Calculated properties

r2SCAN+rVV10 predicts that karrooite (MgTi2O5) [Cmcm] has a polycrystalline shear modulus G of 79.4 GPa, a Young's modulus of a randomly oriented polycrystal of 208 GPa, a ν_iso of 0.309, a single-crystal elastic constant C11 of 337 GPa, a single-crystal elastic constant C12 of 162 GPa and a single-crystal elastic constant C13 of 114 GPa. Experimentally, it has a Young's modulus of 250 GPa (298 K).
rVV10 predicts that Cu3Ba2NaS5 [No. 12] has a formation energy from the elements of -1.07 eV per atom.
B3LYP gives skutterudite CoAs3 [No. 204] a formation energy from the elements of -0.15 eV per atom.
r2SCAN0 predicts that fcc Ir [Fm-3m] has a bulk modulus of 419 GPa. In the lab, it shows a bulk modulus of 355 GPa (fcc).
G₀W₀@HSE06 gives Ba3ThSe7 [Imm2] (on the r2SCAN+rVV10 structure) a theoretical smallest valence-to-conduction band separation at the same k-point of 2.57 eV.
rev-vdW-DF2 predicts that empressite (AgTe) has a volume of 26.1 A^3/atom. Experiment gives AgTe (Pnma) a volume of 25.74 Å³/atom (diffraction).
optB86b-vdW gives orthorhombic perovskite FeSmO3 a cell parameter a of 5.662 angstrom, a unit-cell parameter b of 7.657 angstrom and a cell length c of 5.351 angstrom. In experiments on FeSmO3 (Pnma), a = 5.599 Å (301 K, synchrotron powder XRD, on the paper's own axes).
PBE+D3 predicts that chalcopyrite-type ZnGeP2 has a formation energy from the elements of -0.21 eV per atom. Experiment gives it a formation enthalpy of -96.7 kJ/mol.
G₀W₀@HSE06 predicts that CdI2-type ZrSe2 (on the r2SCAN+rVV10 structure) has a theoretical E_g of 1.38 eV. In the lab, it shows a band gap of 1.2 eV (1T).
CAM-B3LYP predicts that cubic spinel Ga2ZnO4 (on the r2SCAN structure) has a theoretical E_g of 7.55 eV.
LAK gives Bi12GeO20 [I23] a volume of 16.9 A^3/atom. In experiments on it, the volume is 15.82 Å³/atom (diffraction).
HSE predicts that LaCsP4O12 [No. 4] has a volume of 16.6 A^3/atom. Experiment gives LaCsP4O12 (P21) a volume of 16.23 Å³/atom (293 K, diffraction).
PBE+D3 predicts that TiBr2 [No. 164] has a cell parameter a of 3.579 angstrom and a cell length c of 6.464 angstrom. Measurements on TiBr2 (P-3m1) find a = 3.63 Å.
SCAN predicts that alunite (KAl3S2O14H6) has a theoretical smallest valence-to-conduction band separation at the same k-point of 7.05 eV.
r²SCAN gives K2Mg(CO3)2 [R-3m] a polycrystalline shear modulus G of 27.7 GPa, a Young's modulus of a randomly oriented polycrystal of 72.6 GPa, a ν_iso of 0.311, a single-crystal elastic constant C11 of 179 GPa, a single-crystal elastic constant C12 of 55.3 GPa and a single-crystal elastic constant C13 of 31.6 GPa.
B3LYP gives cubic CoSe2 [Pa-3] a formation energy from the elements of -0.32 eV per atom. In experiments on it, the formation enthalpy is -92.5 kJ/mol (298.15 K, from cell measurements at 343 to 431 K, electrochemical cell).
rev-vdW-DF2 predicts that stannite-type SnZnCu2Se4 has a volume of 23.5 A^3/atom. In experiments on it, the volume is 22.93 Å³/atom (diffraction).
r2SCAN0 gives tolbachite (CuCl2) [C2/m] a cell parameter a of 6.896 angstrom, a unit-cell parameter b of 3.305 angstrom, a cell length c of 6.809 angstrom and a β of 117.94 deg. When it is measured, a = 6.799, b = 3.294, c = 6.772 Å (monoclinic layered, 2.55 K, neutron powder diffraction, on the paper's own axes).
vdW-DF-cx predicts that half-Heusler NiHoSb has a volume of 20.4 A^3/atom. In experiments on it, the volume is 20.74 Å³/atom (diffraction).
GGA-PBEsol predicts that tetragonal BiOBr [No. 129] has a highest zone-center phonon frequency with LO-TO splitting of 508 cm^-1.
PBE0 predicts that spinel Cr2MgO4 has a theoretical E_g of 5.54 eV. When Cr2MgO4 (Fd-3m) is measured, the band gap is 3.1 eV (nanostructure).
optB86b-vdW gives InI [No. 63] a theoretical E_g of 1.21 eV.
BEEF-vdW predicts that BiTlTe2 [No. 166] has a cell parameter a of 4.629 angstrom and a cell length c of 24.416 angstrom. As measured, it has a = 4.526, c = 23.12 Å (X-ray diffraction).
r2SCAN+D3 predicts that wurtzite-derived BeSiN2 has a polycrystalline shear modulus G of 191 GPa, a Young's modulus of a randomly oriented polycrystal of 452 GPa, a ν_iso of 0.187, a single-crystal elastic constant C11 of 536 GPa, a single-crystal elastic constant C12 of 129 GPa and a single-crystal elastic constant C13 of 81.0 GPa.
PBE+U gives Ta2Mn3O8 [No. 88] a formation energy from the elements of -2.70 eV per atom.
HSE predicts that Pb4B2O10S [No. 14] has a theoretical E_g of 4.24 eV. In the lab, it shows a band gap of 4.03 eV (monoclinic).
OFR2 predicts that bcc Nb has a magnetization M of 0.00 Bohr magnetons per atom.
RPBE gives half-Heusler CoHfSb [No. 216] a polycrystalline shear modulus G of 78.6 GPa, a Young's modulus of a randomly oriented polycrystal of 197 GPa, a ν_iso of 0.252, a single-crystal elastic constant C11 of 257 GPa, a single-crystal elastic constant C12 of 69.8 GPa and a single-crystal elastic constant C13 of 69.8 GPa. Measurements on it find a Young's modulus of 192 GPa (half-Heusler, polycrystal, PEM).
HSEsol predicts that Ca12Al14O33 [I-4] has a theoretical E_g of 3.27 eV. Experimentally, Ca12Al14O33 (I-43d) has an optical gap of 5.0 eV (approximate value, undoped insulating).
PBE+D3 gives celestine (SrSO4) [Pnma] a volume of 13.0 A^3/atom. As measured, it has a volume of 12.83 Å³/atom (diffraction).
G₀W₀@r2SCAN, plus r2SCAN's shift by spin-orbit coupling predicts that livingstonite (HgSb4S8) (on the r2SCAN+rVV10 structure) has a theoretical E_g of 1.74 eV. Experiment gives HgSb4S8 (C2/c) a band gap of 1.68 eV (powder, diffuse reflectance absorption edge).
HSE06+D3 gives HgCs2Se2 [No. 55] a volume of 38.7 A^3/atom. As measured, HgCs2Se2 (Pbam) has a volume of 39.83 Å³/atom (100 K, diffraction).